Calculated properties

HSE predicts that KMnCl3 in Pm-3m (-1% biaxial strain in the (111) plane) has a me* of 0.34 m_0.
HSEsol gives Ru2SiGe in P21 a computed minimum direct band gap of 0.784 eV. Experiment gives RuSi0.5Ge0.5 (alloy, P213) a band gap of 0.2 eV (electrical transport).
PET-OMat-S (machine-learned potential) predicts that CGe3Si2 in Cm has a V/N of 17.9 Å^3/atom.
HSE predicts that SnSi2 in Pmna (+3% uniaxial strain along [010]) has a density of states within about 0.4 eV of the Fermi energy of 0.092 states/eV per atom.
mBEEF predicts that B2CoPd in Pmc21 has a density of states within about 0.2 eV of the Fermi energy of 0.524 states/eV per atom.
GGA-PBEsol gives CsI5Zn2 in C2 a bulk modulus K of 8 GPa.
PET-OMat-S+D3(BJ) (machine-learned potential) gives BeCd5Se4Te2 in P3m1 a V/N of 28.6 Å^3/atom.
DFT-LDA gives AlAuTe2 in I-42d a V/N of 29.1 Å^3/atom.